Q: What does HSE06 give for InScO2 (R-3m)?
A: The volume is 15 Å^3/atom.

Task: estimate the vdW-DF-C09 result for monoclinic La2GeCN4F2 (C2/m).
Answer: volume 14 Å^3/atom

Task: estimate the MACE-MPA-0 (machine-learned potential) result for trigonal Ga2AlAs3 (P3m1).
Answer: volume 24 Å^3/atom

Q: What does AM05 give for C15 HfNi2?
A: The volume is 13 Å^3/atom.
Measurements on it find a volume of 13.72 Å³/atom (diffraction).

Q: What does bond-order (force field) give for hexagonal CdTe (-0.5% uniaxial strain parallel to [0001])?
A: The volume is 34 Å^3/atom.
Experiment gives unstrained CdTe (F-43m) a volume of 34.01 Å³/atom (diffraction).

Task: estimate the HSE06 result for orthorhombic GeSiC (Imm2).
Answer: volume 14 Å^3/atom

Q: What does optPBE-vdW give for Heusler HfRu2Sn (Fm-3m)?
A: The volume is 17 Å^3/atom.

Task: estimate the r2SCAN result for tetragonal ZrTi2Ru3 (P4/mmm).
Answer: volume 15 Å^3/atom

Q: What does r²SCAN-L give for hexagonal Sc4InSnC2 (P-6m2)?
A: The volume is 18 Å^3/atom.

Q: What does HSE06 give for tetragonal MgSc3Ru2 (P4/mmm)?
A: The volume is 19 Å^3/atom.

Task: estimate the LDA+U result for MgZn4STe4 (I-4).
Answer: volume 26 Å^3/atom

Task: estimate the rVV10 result for ZnSiSO2 (Pmc21) (at 4 GPa).
Answer: volume 12 Å^3/atom

Q: What does PET-OMat-S (machine-learned potential) give for orthorhombic Cs4Na2Li2TeSe3 (Fmm2)?
A: The volume is 34 Å^3/atom.

Task: estimate the r2SCAN result for monoclinic HfZrO4 (P2/c).
Answer: volume 14 Å^3/atom

Task: estimate the LC-ωPBE result for tetragonal LiZn2AlO4 (I-42m).
Answer: volume 11 Å^3/atom

Task: estimate the SOGGA result for ScTe (P-6m2).
Answer: volume 24 Å^3/atom
As measured, ScTe (P63/mmc) has a volume of 24.71 Å³/atom (293 K, diffraction).

Task: estimate the PBEsol result for tetragonal NbV5Ir2 (P-4m2).
Answer: volume 14 Å^3/atom

Task: estimate the MS-PBEl result for Pd5InAs (P4/mmm).
Answer: volume 16 Å^3/atom

Q: What does optB88-vdW give for InSbSeTe2 (C2/m) (+3% uniaxial strain along [010])?
A: The volume is 31 Å^3/atom.

Q: What does TM give for HfSnS4 (Cmmm)?
A: The volume is 23 Å^3/atom.

Task: estimate the AM05 result for monoclinic BeMg3Te4 (Cm).
Answer: volume 31 Å^3/atom

Task: estimate the BEEF-vdW result for orthorhombic Mo5Pt3 (Cmmm).
Answer: volume 16 Å^3/atom

Task: estimate the MACE-MPA-0 (machine-learned potential) result for triclinic AgSO4 (P-1).
Answer: volume 15 Å^3/atom

Task: estimate the HSE06+D3 result for tetragonal VF5 (P4/n) (P = 6 GPa).
Answer: volume 11 Å^3/atom
As measured, VF5 (Pnma) at ambient pressure has a volume of 14.16 Å³/atom (diffraction).